First-principles data

We ran AM05 on LiFeF₃ in Cmc2₁ (ε_biax = +2.4% in the (001) plane) and found that its maximum spin magnetic moment on a single atom is 3.337 μB.
When HCrO₂ in Cmcm is calculated with DFT (PBEsol), the maximum spin magnetic moment on a single atom is 2.726 μB.
When rutile iron difluoride in P4₂/mnm is calculated with mBJ, the maximum spin magnetic moment on a single atom is 3.782 μB. In experiments on it, the ordered moment is 4.05 μB (rutile, powder, for Fe, neutron diffraction).
When V₂SbTe₂ in P6₃/mmc is calculated with hybrid DFT (HSE06), the maximum spin magnetic moment on a single atom is 1.954 μB.
We ran DFT (PBE) on CuZn₆O₇ in Imm2 and found that its maximum spin magnetic moment on a single atom is 0.553 μB.
We ran LAK on Mo₃ReS₅Se₃ in P3m1 (ε_biax = +1.6% in the (0001) plane, all other strains zero) and found that its maximum spin magnetic moment on a single atom is 1.007 μB.
We ran DFT (r2SCAN) on Na₂CoSnO₄ in C2/m (ε_biax = -2% in the (001) plane) and found that its maximum spin magnetic moment on a single atom is 2.550 μB, its elastic strain energy is 6.865 meV atom⁻¹ and its average in-plane stress (σ_xx + σ_yy)/2 (tensile > 0) is -5.015 GPa.
When PrBiS2Cl2 in P4mm is calculated with PBEsol+D3, the maximum spin magnetic moment on a single atom is 2.192 μB.
When HfTi2VO8 in Cm is calculated with DFT (PBE), the maximum spin magnetic moment on a single atom is 1.044 μB.
When Li₂NaCrF₆ in Fm3̄m is calculated with DFT (LDA), the maximum spin magnetic moment on a single atom is 2.342 μB.
When Gd₁₂Fe₂In₃ in I4/mmm is calculated with PBE+U, the maximum spin magnetic moment on a single atom is 7.080 μB.
We ran DFT (PBE) on ScFe₄Ag₂In₂ in P6₃/mmc and found that its maximum spin magnetic moment on a single atom is 2.380 μB.
When CoNi₂WO₆ in R3 (at a pressure of 2 GPa) is calculated with DFT (PBE), the maximum spin magnetic moment on a single atom is 2.384 μB.
When Ti₃Zn₅ in P4/mmm is calculated with DFT (PBEsol) (remark: doubtful), the maximum spin magnetic moment on a single atom is 0.198 μB.
We ran DFT (r2SCAN) on Na₂V₃O₈ in P4bm and found that its maximum spin magnetic moment on a single atom is 0.940 μB.
We ran hybrid DFT (HSE06) on lithium cobalt dioxide in P4/mmm and found that its maximum spin magnetic moment on a single atom is 3.171 μB.
We ran PBE+U on Cr₂Ga₂GeO₈ in C2/m and found that its maximum spin magnetic moment on a single atom is 2.920 μB.
We ran DFT (PBEsol) on GdScO3 in Pnma (-0.8% uniaxial strain along [010]) and found that its maximum spin magnetic moment on a single atom is 6.782 μB, its elastic strain energy is 0.515 meV atom⁻¹ and its longitudinal stress in uniaxial tension (+) or compression (−) is -1.484 GPa.
We ran r²SCAN+rVV10 on K₂CuCl₄ in P4/mmm (using the K₂PdCl₄ cell parameters) and found that its maximum spin magnetic moment on a single atom is 0.554 μB.
We ran DFT (r2SCAN) on Li₂CoTi₃O₈ in R3̄m and found that its maximum spin magnetic moment on a single atom is 2.650 μB.
We ran LAK on GdYPt2Sb2 in R3m and found that its maximum spin magnetic moment on a single atom is 6.770 μB.
We ran SCAN on Li₈VO₆ in R3̄ (ε_biax = +2% in the (0001) plane, all other strains zero) and found that its maximum spin magnetic moment on a single atom is 1.030 μB.
We ran DFT (r2SCAN) on MoF3 in R-3c and found that its maximum spin magnetic moment on a single atom is 2.458 μB. Experimentally, it has an ordered moment of 3 μB (rhombohedral VF3 type, for Mo, approximate, neutron diffraction).
We ran DFT (r2SCAN) on Na₂MnSnO₄ in Pmn2₁ and found that its maximum spin magnetic moment on a single atom is 4.460 μB.